Computed values

Experiment gives KNbO3 (Amm2) a formation enthalpy of -1336 kJ/mol, or -2.769 eV/atom (orthorhombic perovskite, powder, 298 K, oxide melt solution calorimetry with thermochemical cycle). Within DFT (r2SCAN), KNbO3 (Amm2) (started as Pm) (remark: doubtful: it includes the strain energy of another functional's geometry) is found to have an E_form of -2.80 eV per atom.
As measured, unstrained AlCu (C2/m) has a volume of 14.03 Å³/atom (diffraction). Within CHGNet 0.3.0 (machine-learned potential), AlCu (P-1) (-2% uniaxial strain along [001]) is found to have a volume of 13.9 Å^3/atom.
A sheet of GeCrTe3 (+3.2% biaxial strain in its plane) was studied in DFT (LDA), where its largest local spin magnetic moment μ_spin equals 2.810 Bohr magnetons.
Within DFT-PBE, Li2MnCl4 (Fmmm) is found to have an E_form of -1.52 eV per atom.
PbCdTe2 (P3m1) was studied in MACE-MPA-0 (machine-learned potential), where its E_form equals -0.35 eV per atom.
Pt3Cu (P-6m2) was studied in BLYP, where its D(E) averaged from about 0.2 eV below to about 0.2 eV above E_F equals 1.037 states/eV per atom and its average Fermi velocity equals 4.602 10⁵ m/s.
Within PET-OMat-S (machine-learned potential), TiNb (R-3m) (P = 2.5 GPa) is found to have a volume of 17.8 Å^3/atom.
Within hybrid DFT (HSE06), Cs2ClBr (P4/mmm) ((001) in-plane biaxial strain of +3.6%, no out-of-plane cell relaxation) is found to have a calculated minimum direct band gap of 5.655 eV.
Tb9Mo4Fe (P63/mmc) was studied in DFT-PBE, where its volume equals 24.1 Å^3/atom.
RuIr (P-6m2) was studied in SevenNet-l3i5 (machine-learned potential) (remark: without LO-TO splitting), where its ω_max(Γ) equals 196 cm-1.
Within DFT (LDA), a 2D form of Zr4S4Te3Se (at the lattice parameters of Sn4S4Te3Se) is found to have an ionization potential of 5.13 eV.
Within DFT (LDA), Ge2Si (P3m1) is found to have a calculated minimum direct band gap of 0.683 eV.